formula, symmetry, system, method, result, experiment
SrCaZrTiO6, P-42c, +2% axial strain in the [001] direction, r2SCAN+D3(BJ)-ATM, theoretical band gap 3.2 eV, -
BaCaTi2O6, Imm2, +2% biaxial strain in the (100) plane, PBE, theoretical smallest direct gap 2.404 eV, -
rock salt TaC, -, -, PBE, energy of formation -0.7 eV/atom, formation enthalpy = -34.3 kcal/mol (298 K)
LaAl2, Fd-3m, on the lattice of CaAl2, PET-OMAD-S (machine-learned potential), longitudinal speed of sound in a polycrystal 4.691 km/s; transverse speed of sound in a polycrystal 2.478 km/s; elastic Debye temperature 299.4 K, "unstrained LaAl2 (Fd-3m): Debye temperature = 352 K (calorimetric, low-temperature heat capacity)"
hexagonal GdCl3, -, "+2% [0001] uniaxial strain, lateral dimensions fixed", r2SCAN, largest spin moment on one atom 6.767 μB, -
HgBe3S2Se2, Pmm2, +2% biaxial strain in the (010) plane, LDA (VWN), mean electron mass 0.22 m_e, -
Sn2ZrPtS4Se4, -, "sheet, +0.75% uniaxial strain in its plane, at right angles to a shortest lattice vector", r2SCAN, "energy relative to the unstrained cell 0.492 meV/atom; uniaxial stress, positive in tension 0.522 N/m", -
WMoSe4, P-6m2, +1.5% biaxial strain in the (0001) plane, PET-OMat-S+D3(BJ) (machine-learned potential), "energy relative to the unstrained cell 5.945 meV/atom; mean in-plane stress, positive in tension 3.133 GPa", -